Calculated properties

[HSE06] SrCaZnAs2 in Cmc21, (100) surface, 8.5 Å film: calculated smallest direct gap = 1.113 eV
[PBEsol] PbFCl-type cerium oxychloride in P4/nmm, #129, (100) slab, 6.0 Å thick film: calculated band gap = 0.00 eV; vs experimental value: bulk CeOCl (P4/nmm): band gap = 3.05 eV (optical)
[HSE06] Pt₃Zn₂, (0001)-cut slab, roughly 11 Å in thickness, corresponding to a {111} face of the cubic parent (remark: doubtful): work function = 5.09 eV
[r2SCAN+D3(BJ)-ATM] tetradymite-type Bi₂SeTe₂ in R3̄m, #166, iodine substitutional on tellurium, 1-in-14 replacement: calculated widest gap near the Fermi level = 0.538 eV, calculated gap between filled and empty levels = 0.000 eV; vs experimental value: undoped Bi2SeTe2 (kawazulite, rhombohedral tetradymite-type, R-3m): band gap = 0.3 eV (single crystal, 295 K, infrared reflectance with Kramers-Kronig analysis)
[rVV10] In₂S₅Zn₂ in R3m, #160: volume = 22.9 Å³/atom; vs experimental value: volume = 22.00 Å³/atom (diffraction)
[HSE06] potassium aurate in Cmcm, #63, neutral missing potassium atom, 48-atom simulation cell, with respect to the elemental phases (remark: doubtful: it includes the strain energy of another functional's geometry): defect formation energy = 4.47 eV
[r2SCAN] barium metaniobate in Pbam, #55, (100) slab, 9.1 Å thick film: surface energy = 0.77 J/m2
[DD-r2SCANH] alpha-lanthanum metaborate, phosphorus substitutional on oxygen (site 1 of 3), 1-in-36 replacement: calculated widest gap near the Fermi level = 4.565 eV, calculated gap between filled and empty levels = 4.565 eV, net spin moment of the cell = 1 μB, largest spin moment on one atom = 0.318 μB
[r2SCAN] CGa₃N₃Si in Pm, #6: volume = 11.1 Å³/atom
[HSE06] BaMnS₄Y in P2₁/m, #11, neutral antisite manganese on the yttrium sublattice, calculated in a cell of 28 atoms: density of states within about 0.4 eV of the Fermi level = 0.121 states/eV per atom, spin polarisation near the Fermi level = 86.60 %, net spin moment of the cell = 20 μB, largest spin moment on one atom = 4.378 μB
[HSE06] Cl₂Li in P1̄, #2, (100) slab, 7.0 Å thick film: calculated smallest direct gap = 4.513 eV
[PBEsol] CLa₆N₂ in P1̄, #2, (100) slab, 10.7 Å thick film: work function = 2.44 eV
[r2SCAN] CoCuSn₄ in R3̄m, #166, (112̄0) slab, 4.4 Å thick film: surface energy = 0.76 J/m2
[HLE16] C₁₆N₈H₄₈BrCl₃ in P1, #1: mean electron mass = 1.42 m_e
[HISS] AgAuSr in Pnma, #62, (110) slab, 6.0 Å thick film: density of states within about 0.2 eV of the Fermi level = 0.253 states/eV per atom
[r2SCAN] SrSnS2 in Cm, (010) surface, 5.9 Å film: calculated smallest direct gap = 2.124 eV